Computed values

| Formula | Symmetry | System | measured | Functional | Result |
|---|---|---|---|---|---|
| monoclinic NiCoB₂ | P2₁/m | uniaxial [001] strain of -2.4% | - | PET-OMAD-S (machine-learned potential) | volume 7.6 Å³/atom |
| orthorhombic Ge₂Si | Pmn2₁ | uniaxial [001] strain of -4.5% | - | LDA | lattice constant a 3.977 Å; lattice constant b 11.94 Å; lattice constant c 5.282 Å; density 4.589 g/cm³; mean distance to the nearest neighbour 2.377 Å; shortest distance from Ge to its first shell of neighbours 2.368 Å |
| orthorhombic YK₂Te₂F | Cmmm | - | - | PBEsol | mean electron mass 0.33 m_e |
| tetragonal InLiO₂ | P4/nmm | (001) in-plane biaxial strain of -1.5% | unstrained InLiO2 (tetragonal, I41/amd): band gap 4.0 eV (powder, UV-vis diffuse reflectance) | GW (G0W0 from PBEsol) | calculated band gap 2.57 eV |